Simulation summary

With r²SCAN+D3(BJ), we obtain for a sheet of InGa3Se3S (space group Pm) (2 layers) a computed smallest direct gap of 1.907 eV.

Calculations on Rb$_{2}$SrSn$_{2}$Se$_{4}$ (010) (space group C2/m) (4.2 Å thick film) with HISS yield a computed smallest direct gap of 1.879 eV.

With optPBE-vdW, we obtain for a sheet of InAlS3 (space group C2/m) (2 layers) a computed smallest direct gap of 1.465 eV.

Calculations on Cs$_{2}$CaF$_{4}$ (001) (space group I4/mmm) (7.4 Å thick film) with HSEsol yield a computed smallest direct gap of 6.879 eV.

With hybrid DFT (HSE06), we obtain for CaCuAs (110) (space group I4$_{1}$md) (7.2 Å thick film) a computed smallest direct gap of 0.955 eV.

Calculations on Al$_{2}$GaB$_{3}$N$_{6}$ (10$\bar{1}$0) (space group P31m) (12.8 Å thick film) with HSE06@PBE yield a computed smallest direct gap of 3.732 eV.

With hybrid DFT (HSE06), we obtain for Fr$_{2}$PoCl$_{4}$Br$_{2}$ (100) (space group I4/mmm) (7.7 Å thick film) a computed smallest direct gap of 4.258 eV.

With hybrid DFT (HSE06), we obtain for Al$_{5}$PSb$_{4}$ (11$\bar{2}$0) (space group R3m) (6.4 Å thick film) a computed smallest direct gap of 0.671 eV.

Calculations on KClF$_{2}$ (space group R$\bar{3}$m) with hybrid DFT (HSE06) yield a computed smallest direct gap of 5.367 eV.

Calculations on Ba$_{4}$Bi$_{2}$S (100) (space group C2/m) (12.3 Å thick film) with HISS+SOC yield a computed smallest direct gap of 0.367 eV.

Calculations on SrPS$_{4}$ (001) (space group P$\bar{1}$) (14.9 Å thick film) with HSE12 yield a computed smallest direct gap of 4.066 eV.

With GW (G0W0 from r²SCAN), we obtain for Ca$_{2}$RuH$_{6}$ (111) (space group Fm$\bar{3}$m) (12.3 Å thick film) a computed smallest direct gap of 4.196 eV.

Calculations on BaSrSi (100) (space group Pnma) (8.4 Å thick film) with hybrid DFT (HSE06) yield a computed smallest direct gap of 0.401 eV.

With hybrid DFT (HSE06), we obtain for AuAlS$_{2}$ (space group R$\bar{3}$m) a computed smallest direct gap of 3.043 eV.

With r²SCAN+D3(BJ)-ATM, we obtain for ScAgTe2 (space group P-3m1) a computed smallest direct gap of 1.099 eV.

With DFT (r2SCAN), we obtain for SnO$_{2}$ (001) (space group Fd$\bar{3}$m) (9.0 Å thick film) a computed smallest direct gap of 1.609 eV. Measurements on bulk SnO2 (P42/mnm) find a band gap of 3.5 eV (approximate).

With PBEsol+D3(BJ), we obtain for KLi2As (space group Pmmn) a computed smallest direct gap of 0.691 eV.

With hybrid DFT (HSE06), we obtain for Mg$_{2}$PbF$_{6}$ (10$\bar{1}$1) (space group P$\bar{3}$1m) (10.3 Å thick film) a computed smallest direct gap of 6.385 eV.

With hybrid DFT (HSE06), we obtain for Sc$_{2}$Te$_{3}$ (space group R$\bar{3}$) a computed smallest direct gap of 1.119 eV.

Calculations on the (100) surface of In2Ga2AlAs5 (space group I-4m2) (8.2 Å film) with HSE12s+SOC yield a computed smallest direct gap of 1.725 eV.

Calculations on AlBN$_{2}$ (space group Pc) with hybrid DFT (HSE06) yield a computed smallest direct gap of 4.486 eV.

With hybrid DFT (HSE06), we obtain for Pb$_{2}$SeTe (010) (space group C2/m) (17.8 Å thick film) a computed smallest direct gap of 1.250 eV. In the lab, bulk PbSe0.5Te0.5 (alloy, Fm-3m) shows a band gap of 0.3 eV (300 K, optical gap).

With hybrid DFT (HSE06), we obtain for the (110) surface of CsVCl6 (space group F-43m) (10.6 Å film) a computed smallest direct gap of 2.044 eV.

Calculations on AlGa$_{2}$N$_{3}$ (100) (space group Cmc2$_{1}$) (9.5 Å thick film) with DFT (r2SCAN) yield a computed smallest direct gap of 2.657 eV. Measurements on AlGa2N3 (alloy, P63mc) find a band gap of 4.09 eV (film, photoluminescence peak).

Calculations on the (100) surface of GeO2 (space group Pnma) (4.8 Å film) with HSE12 yield a computed smallest direct gap of 5.155 eV. When bulk GeO2 (rutile, P42/mnm) is measured, the band gap is 4.68 eV (10 K, optical absorption).

With hybrid DFT (HSE06), we obtain for the (100) surface of TlSe-type InGaSe2 (space group I4/mcm) (4.0 Å film) a computed smallest direct gap of 0.364 eV.

Calculations on Pb2O3 (space group R-3) with hybrid DFT (HSE06) yield a computed smallest direct gap of 2.425 eV.

With hybrid DFT (HSE06), we obtain for In$_{4}$AlP$_{2}$Sb$_{3}$ (space group Imm2) a computed smallest direct gap of 0.632 eV.

Calculations on SrAg$_{2}$SeTe (11$\bar{2}$0) (space group P3m1) (4.5 Å thick film) with MS0 yield a computed smallest direct gap of 1.659 eV.

Calculations on Sr$_{2}$CaBN$_{3}$ (110) (space group P4/mmm) (13.0 Å thick film) with DFT (r2SCAN) yield a computed smallest direct gap of 1.202 eV.

With optB86b-vdW, we obtain for NaICl$_{2}$ (space group P6$_{3}$/mmc) a computed smallest direct gap of 1.447 eV.

With HISS, we obtain for Mg$_{2}$Cd$_{2}$STe$_{3}$ (space group Cm) a computed smallest direct gap of 2.396 eV and a hole mass (harmonic mean over directions) of 0.388 m_e.